DFT results

PBE run on SiSn (Cm) finished: volume = 27.4 Å^3/atom
PBE run on PdIr3SiGe3 (Pm) finished: volume = 15.8 Å^3/atom
PBE run on potassium hexabromoselenate(IV) (Fm-3m), uniaxial strain ε = +1% along [110] finished: strain energy per atom = 0.119 meV per atom, longitudinal stress in uniaxial tension (+) or compression (−) = 0.132 GPa
MS2 run on CoCuAl (F-43m) finished: E_form = 0.30 eV/atom
PBE run on MnZnSb2O7 (C2), uniaxial strain ε = +0.8% along [010] finished: cell parameter a = 6.371 Å, lattice parameter b = 9.744 Å, c-axis length = 5.353 Å, ρ_calc = 4.778 g/cm³, mean distance to the closest neighbouring atom = 1.960 Å, min. Sb–1NN distance = 1.918 Å
PBEsol run on rock-salt sodium fluoride finished: calculated Eg^dir = 6.181 eV; vs observed: band gap = 11.5 eV
r2SCAN run on Sn9Si3O16 (C222), (001) biaxial strain, ε = -1.5% (remark: doubtful) finished: direction-averaged hole mass mh (harmonic mean) = 1.464 m_e
rev-vdW-DF2 run on InGa3Se3S (P3m1) finished: CBM effective mass = 0.11 m_e
r2SCAN run on ZrPtS2Se2, isolated sheet (remark: doubtful) finished: valence band maximum below the vacuum level = 5.92 eV
WC run on NiPtAgAl (P4mm) finished: DOS within ~0.2 eV of EF = 0.455 states/eV per atom, average vF = 5.216 10⁵ m/s
MACE-MPA-0 (machine-learned potential) run on paraelectric lithium metatantalate finished: E_form = -2.86 eV/atom; vs observed: LiTaO3 (rhombohedral, R3c): formation enthalpy = -1416 kJ/mol (powder, 298 K, oxide melt solution calorimetry with thermochemical cycle)
AM05 run on NbPdGe (P4/nmm) finished: volume = 16.3 Å^3/atom